Benchmark for KBi2 (Fd-3m)

### Superconducting temperature
| source | value | notes |
|---|---|---|
| anisotropic Eliashberg theory in PBEsol | 3.1 K | calculated |
| isotropic Eliashberg theory in PBEsol | 3 K | calculated |
| expt. | 3.58 K | - |
| expt. | 3.6 K | C15 |
| expt. | 3.57 K | by heat capacity, on a single crystal |

### Band gap
| source | value | notes |
|---|---|---|
| revPBE | 0.00 eV | calculated |
| GGA-PBEsol | 0.00 eV | calculated |
| TPSS | 0.00 eV | calculated |
| GGA-PBE | 0.00 eV | calculated |
| r²SCAN | 0.00 eV | calculated |
| optB88-vdW | 0.00 eV | calculated |
| revPBE+D3(BJ) | 0.00 eV | calculated |
| PBEsol+D3(BJ) | 0.00 eV | calculated |
| rSCAN | 0.00 eV | calculated |
| SCAN | 0.00 eV | calculated |
| vdW-DF-cx | 0.00 eV | calculated |
| AM05+SOC | 0.00 eV | calculated |
| LDA | 0.00 eV | calculated |
| LDA+SOC | 0.00 eV | calculated |
| expt. | 0 eV | a metal, no gap |

### Lattice constant a
| source | value | notes |
|---|---|---|
| GGA-PBEsol | 9.407 Å | calculated |
| r²SCAN | 9.541 Å | calculated |
| GGA-PBE | 9.614 Å | calculated |
| expt. | 9.519 Å | cubic |
| expt. | 9.501 Å | synchrotron powder XRD |
| expt. | 9.52 Å | cF24 |
| expt. | 9.5 Å | C15 (Cu2Mg type) |

### Debye temperature
| source | value | notes |
|---|---|---|
| PET-OMat-S (machine-learned potential) | 131.6 K | calculated |
| PET-OMAD-S (machine-learned potential) | 131 K | calculated |
| MACE-MPA-0 (machine-learned potential) | 110.5 K | calculated |
| r2SCAN+rVV10 | 116 K | calculated |
| expt. | 123.4 K | single crystal, calorimetric, low-temperature specific heat |

### Electron-phonon coupling
| source | value | notes |
|---|---|---|
| linear response in PBEsol | 0.85 | calculated |
| expt. | 0.774 | by McMillan's formula, inverted McMillan formula from Tc and the Debye temperature |